Computed values

Compound  Symmetry  Case  Method  Remark  Result  experiment
FePtPd6  P4/mmm  on the lattice of FePtNi6  RPBE  -  calculated band gap 0.00 eV  -
RbAgO  I4/mmm, No. 139  -0.5% biaxial strain in the (001) plane  GGA-PBEsol  -  volume per atom 23.7 Å^3/atom  unstrained RbAgO (I4/mmm): volume = 23.74 Å³/atom (diffraction)
MgZnW<sub>2</sub>O<sub>8</sub>  P2, No. 3  +1% biaxial strain in the (001) plane  r²SCAN  -  calculated band gap 3.42 eV  -
SnGeBi4Te8  -  sheet  GGA-PBE  -  CBM effective mass 0.10 mₑ  -
WMo<sub>3</sub>N<sub>4</sub>  P-6m2, No. 187  -  GGA-PBEsol  -  elastic constant C<sub>33</sub> 801.3 GPa; elastic constant C<sub>44</sub> 243.7 GPa  -
La<sub>2</sub>NiTiO<sub>6</sub>  P4/mmm, No. 123  at 6 GPa  rev-vdW-DF2  -  net magnetic moment μ 0.05 Bohr magnetons per atom  -
Pt3CoNi8  Pmmm  -  GGA-PBE  -  average DOS within approximately ±0.4 eV of the Fermi level 1.401 states/eV per atom; spin polarisation near the Fermi level -54.49 %; largest local spin magnetic moment μ<sub>spin</sub> 1.817 μB  -
HfZr2Se6  C2/m  -  SevenNet-l3i5+D3(BJ) (machine-learned potential)  -  lowest zone-center optical phonon frequency (negative if imaginary) 53.17 cm^-1  -
perovskite-type RbNbO3  Amm2  -  GGA-PBEsol  -  lowest zone-center optical phonon frequency (negative if imaginary) 29.63 cm^-1; ⟨ε<sub>∞</sub>⟩ 5.382; n<sub>avg</sub> (long-wavelength limit, mean over directions) 2.320  -
HgTe  Fm-3m, No. 225  on the lattice of SrTe  LDA  -  average DOS within approximately ±0.2 eV of the Fermi level 0.828 states/eV per atom; mean magnitude of the group velocity on the Fermi surface 5.980 10⁵ m/s; elastic constant C<sub>11</sub> 0.01 GPa; elastic constant C<sub>12</sub> 11.16 GPa; elastic constant C<sub>44</sub> 12.81 GPa  -
Li<sub>4</sub>YTaO<sub>6</sub>  C2, No. 5  -  GGA-PBE  doubtful: it includes the strain energy of another functional's geometry  formation energy from the elements -2.67 eV per atom  -
Ni<sub>3</sub>Co<sub>3</sub>Al<sub>2</sub>  P-6m2, No. 187  -  vdW-DF2  -  volume per atom 12.3 Å^3/atom  -
cubic BaTiO<sub>3</sub>  -  +0.75% biaxial strain in the (110) plane  GGA-PBEsol  -  volume per atom 12.8 Å^3/atom  unstrained BaTiO3 (Pm-3m): volume = 12.87 Å³/atom (diffraction)
TiO<sub>2</sub>  P4<sub>2</sub>/mnm, No. 136  on the lattice of SnO2  revTPSS  doubtful  CBM effective mass 1.07 mₑ  unstrained TiO2 (anatase, I41/amd): electron mass = 1 m_e (smallest effective mass, slightly oxygen-deficient)
ZnNiPCl  I-4m2  -  MACE-MPA-0 (machine-learned potential)  -  bulk modulus 75 GPa  -
rock-salt LiBr  Fm-3m  at 5 GPa  HSE  -  calculated band gap 6.83 eV  LiBr (NaCl structure, Fm-3m) at ambient pressure: band gap = 7.95 eV
ReMoTe<sub>4</sub>  -  isolated sheet  GGA-PBE  -  average DOS within approximately ±0.2 eV of the Fermi level 0.366 states/eV per atom  -
HfO<sub>2</sub>  P3<sub>2</sub>21, No. 154  -  GGA-PBE  -  volume per atom 24.5 Å^3/atom  HfO2 (P21/c): volume = 11.53 Å³/atom (diffraction)
HfZrTaO6  P3m1  -  MACE-MPA-0 (machine-learned potential)  without LO-TO splitting  ω<sub>max</sub>(Γ) 549 cm^-1  -
Co2Ni2As3P  Pmm2  at 10 GPa  GGA-PBEsol  -  maximum distance from Ni to its first-shell neighbors 2.480 angstrom; relative change in volume ΔV/V<sub>0</sub> -4.921 %  -
Co<sub>5</sub>Pd<sub>2</sub>  C2/m, No. 12  -  MACE-MPA-0 (machine-learned potential)  -  bulk modulus 184 GPa  -
Sc<sub>5</sub>Ga<sub>2</sub>N<sub>7</sub>  C2/m, No. 12  -  PET-OMAD-S (machine-learned potential)  -  modulus of rigidity (Hill average) 130.8 GPa; Young's modulus (Voigt–Reuss–Hill average) 323.4 GPa  -
LiFeP2O7  P21  no spin  HSE  -  calculated band gap 0.00 eV  LiFeP2O7 (P21): optical gap = 2.58 eV (single crystal, absorption edge in optical transmission)
Cd<sub>2</sub>PtZn  P4/mmm, No. 123  -1.2% biaxial strain in the (001) plane  GGA-PBEsol  -  volume per atom 17.0 Å^3/atom  -